According to r2SCAN+SOC, CB electrons in CaZnGe (space group P6₃/mmc, #194) (remark: The undoped crystal's own electrons and holes change the coefficient by 10 μV/K or more up to 10²¹ per cm³ at 300 K, up to 10²¹ at 600 K and up to 10²¹ at 900 K, and the second set's often at heavier doping and lower temperature too. Those values hang on the overlap, and on giving electrons and holes the same relaxation time. r2SCAN can close a real gap. HSE06 gives these bands no gap) has an absolute Seebeck coefficient S(T = 600 K) at doping level N = 1e+18 cm⁻³ of -28 μV/K, an absolute Seebeck coefficient S(T = 600 K) at doping level N = 1e+19 cm⁻³ of -30 μV/K, an absolute Seebeck coefficient S(T = 600 K) at doping level N = 1e+20 cm⁻³ of -46 μV/K and an absolute Seebeck coefficient S(T = 600 K) at doping level N = 1e+21 cm⁻³ of -96 μV/K.
At the r²SCAN level, NdOs₄Sb₁₂ (space group Im3̄, #204) shows a volumetric elastic modulus of 110 GPa.
At the r2SCAN+U level, CaMnP₂O₇ (space group P1̄, #2) (at a temperature of 600 K) shows a wavenumber below which modes carry 50% of the heat in a polycrystal with 100 nm grains of 82 cm⁻¹ and a wavenumber below which modes carry 90% of the heat in a polycrystal with 100 nm grains of 559 cm⁻¹.
At the r2SCAN+U level, NiTiO₃ (space group R3c, #161) (remark: without LO-TO splitting) shows a highest phonon wavenumber at q = 0 (without LO–TO splitting) of 774 cm⁻¹. When NiTiO3 (R-3) is measured, the highest zone-centre phonon is 705 cm⁻¹ (powder, Raman spectroscopy).